compound, space group, system, theory, result, experiment
GaAl2As3, P3m1, -1% biaxial strain in the (10-10) plane, r2SCAN, "minimum optical phonon frequency ω_min at the Γ point (imaginary modes negative) 57.15 cm^-1; κl,avg (300 K) 48.06 W/(m K); phonon thermal conductivity perpendicular to the c-axis at room temperature 53.11 W/(m K); phonon thermal conductivity along the c-axis at room temperature 37.98 W/(m K); κl,avg (300 K, no isotope scattering) 48.65 W/(m K)", -
rhombohedral cadmium metastannate (CdSnO₃), R3̄c, -, r²SCAN+rVV10, volume 12.2 Å3/atom, -
CaYPt2, P4/mmm, -0.75% uniaxial strain along [001], rSCAN, mean density of states in a window of roughly ±0.2 eV centred on EF 0.409 states/eV per atom; mean Fermi speed 7.322 10⁵ m/s, -
rhombohedral ordered In₀.₄Ga₀.₂Al₀.₄N, R3m, -1% uniaxial strain along [1-100], SevenNet-0 (machine-learned potential), volume 12.9 Å3/atom, -
orthorhombic ordered Cd₀.₂Hg₀.₈S₀.₂Te₀.₈, Imm2, -, LDA, volume 31.8 Å3/atom, -
trigonal Zn₂CaAs₂, P3̄m1, -2% biaxial strain in the (0001) plane, PBEsol, volume 19.8 Å3/atom, unstrained Zn2CaAs2 (P-3m1): volume = 21.03 Å³/atom (diffraction)
rhombohedral Mo₆Ta, R3̄m, -, r2SCAN, intrinsic resistivity at 300 K 6.2 uOhm cm, -
ilmenite-type NaNbO3, R-3, -, DD-r²SCANH, computed bandgap 6.90 eV, NaNbO3 (Pbcm): band gap = 3.48 eV
rhombohedral thorium nitride fluoride (ThNF), R3̄m, +2.25% biaxial strain in the (0001) plane, DD-RSH-CAM, computed direct band gap 4.256 eV, unstrained ThNF (R-3m): band gap = 3.0 eV (approximate experimental value)
rhombohedral ordered K₀.₅Na₀.₅PbBr₃, R3, +0.8% uniaxial strain along [1-100], r2SCAN, "minimum optical phonon frequency ω_min at the Γ point (imaginary modes negative) 38.92 cm^-1; ⟨ε∞⟩ 3.802; n_avg (long-wavelength limit, mean over directions) 1.950", -
triclinic OsSi₄P₄, P1, -, PBE0+SOC, computed direct band gap 3.204 eV, -
orthorhombic ordered Al₀.₇₅In₀.₂₅P₀.₇₅Sb₀.₂₅, Pmm2, -, HSE06, E_form -0.49 eV/atom, -
orthorhombic NiNbB₄, Cmmm, -, PBEsol, "calculated density 6.478 g cm⁻³; mean NN distance 1.875 angstrom; lattice parameter a 7.072 angstrom; unit-cell parameter b 9.014 angstrom; lattice constant c 3.134 angstrom; ⟨dNN⟩ (Nb site, 14-fold coordination) 2.522 angstrom", -
rhombohedral Ra₂AsI, R3̄m, -1% uniaxial strain along [11-20], r2SCAN, lattice parameter a 4.977 angstrom; lattice constant c 25.88 angstrom; calculated density 5.902 g cm⁻³; mean NN distance 3.477 angstrom; minimum distance from As to its nearest neighbors 3.356 angstrom; first-shell As bond distance (max.) 3.370 angstrom, -
InAl3PAs3, Pmm2, at 2 GPa, r2SCAN, "minimum optical phonon frequency ω_min at the Γ point (imaginary modes negative) 60.19 cm^-1; ⟨ε∞⟩ 8.583; n_avg (long-wavelength limit, mean over directions) 2.930", -
cubic AlYF₆, Fm3̄m, +1.5% biaxial strain in the (001) plane, mBEEF, elastic strain energy 5.241 meV/atom; half-trace of the in-plane stress tensor (compression negative) 3.737 GPa, -